Calculated properties

At the r²SCAN level, SiTi [I-4m2] shows a volumetric mass density of 3.962 g/cm^3, a mean distance to the closest neighbouring atom of 2.513 Å, an a-axis lattice constant of 4.838 Å, a unit-cell edge length c of 2.720 Å and a ⟨dNN⟩ (Ti site, 6-fold coordination) of 2.582 Å. When SiTi (orthorhombic, Pnma) is measured, the density is 4.32 g/cm³ (theoretical density).
At the PBEsol level, monoclinic ordered Ge0.5Si0.5O2 [P2, #3] (in the SnSiO4 lattice) shows a lowest zone-center optical phonon frequency (negative if imaginary) of 54.37 cm^-1, an ε∞ (isotropic average) of 2.780 and a static refractive index n(0) averaged over directions of 1.667.
According to PBEsol, a free-standing 2D crystal of HfW2S3Se3 has an a-axis lattice constant of 3.309 Å, a unit cell dimension b of 17.28 Å, a mean distance to the closest neighbouring atom of 2.458 Å, a separation of the outermost nuclei along the surface normal of 3.507 Å, a minimum first-shell distance around W of 2.359 Å and a d_max from W to its first coordination shell of 2.586 Å.
At the MACE-MPA-0 (machine-learned potential) level, cubic HfO2 [Fm-3m] shows a ΔE (vs. P42/nmc phase) of 26.18 meV atom⁻¹.
At the PBEsol level, CdSnS2 [R-3m] shows a computed energy band gap of 0.15 eV.
According to LDA, monoclinic Ni3PdGeSi3 [Pm, #6] has a volume per atom of 12.6 A^3/atom.
According to PBEsol+U, monoclinic Cu2InAlO4 [P2/m, #10] (under biaxial strain of -1.6% in the (001) plane) has an average electron effective mass of 0.46 m₀.
At the PW91 level, B2 IrGa (remark: doubtful: differences from other cells or methods may come from unequal k-meshes, smearings or other settings) shows a longitudinal acoustic velocity (polycrystalline average) of 4.518 km/s, a polycrystalline transverse sound velocity of 2.046 km/s and a Debye temperature from elastic wave velocities of 281.8 K.
According to GFN1-xTB (tight binding), monoclinic Ga7AlP3As5 [Cm, #8] (under biaxial strain of +0.8% in the (001) plane) has a volume per atom of 23.3 A^3/atom.
At the PBEsol level, stishovite (SiO2) [P42/mnm] shows a ΔE (vs. P3221 phase) of 59.10 meV atom⁻¹.
According to r²SCAN, tetragonal PtNiAl2 [P4/mmm, #123] has a volume per atom of 13.1 A^3/atom.
At the PET-OMat-S (machine-learned potential) level, MgAl2O4 spinel [Fd-3m] (-1.5% biaxial strain in the (001) plane) shows a volume per atom of 9.6 A^3/atom. In experiments on unstrained MgAl2O4 (Fd-3m), the volume is 9.87 Å³/atom (diffraction).
At the LDA level, AlPS4 [P-42c] shows a formation enthalpy of -0.67 eV per atom.
At the PBEsol level, h-BN [P63/mmc, #194] (ε_[1-100] = -1%, uniaxial) (remark: doubtful: the cell may not be fully relaxed) shows a computed energy band gap of 3.46 eV. Experiment gives unstrained BN (hexagonal, P63/mmc) a band gap of 5.96 eV (quasi-direct).
At the HSE06@PBE level, HfSiO4 [R-3m] shows a computed energy band gap of 3.41 eV. Measurements on HfSiO4 (amorphous) find a band gap of 6.0 eV.
According to PBEsol, cubic AgF [Fm-3m, #225] (in the NaF lattice) has an average band velocity magnitude at EF of 2.359 10⁵ m/s.